Calculated properties

## CdS3Sn (Pnma)
r2SCAN results
atomic volume: 21.6 Å3/atom

## SrPt3Ga2 (P6/mmm)
r2SCAN results
atomic volume: 18.4 Å3/atom

## AlCaSr2 (P4mm)
vdW-DF results
atomic volume: 39.4 Å3/atom

## As4BGa2In (Pm)
HSE06 results
atomic volume: 21.7 Å3/atom

## N3Ta2V4 (C2/m)
PBEsol results
atomic volume: 11.2 Å3/atom

## Ta4Pd (Fmmm)
r2SCAN+rVV10 results
atomic volume: 17.3 Å3/atom

## BCuTi (Cmcm)
MACE-MPA-0 (machine-learned potential) results
atomic volume: 10.9 Å3/atom

## Ba4S8SiSn (Pm)
PBEsol results
atomic volume: 27.3 Å3/atom

## Ti3Pt (Pm-3n), +2% biaxial strain in the (111) plane
r2SCAN results
atomic volume: 16.1 Å3/atom
experimental value: unstrained Ti3Pt (Pm-3n): volume 15.91 Å³/atom (diffraction)

## AlGa2NP2 (P3m1), ε_biax = +2% in the (0001) plane
PET-OMAD-S+D3(BJ) (machine-learned potential) results
atomic volume: 17.1 Å3/atom

## AgLaO (P4/nmm)
HSE06 results
atomic volume: 21.7 Å3/atom

## rock-salt TiN (Fm-3m), +0.5% biaxial strain in the (001) plane
r2SCAN+D3(BJ) results
atomic volume: 9.4 Å3/atom
experimental value: unstrained TiN (Fm-3m): volume 9.49 Å³/atom (diffraction)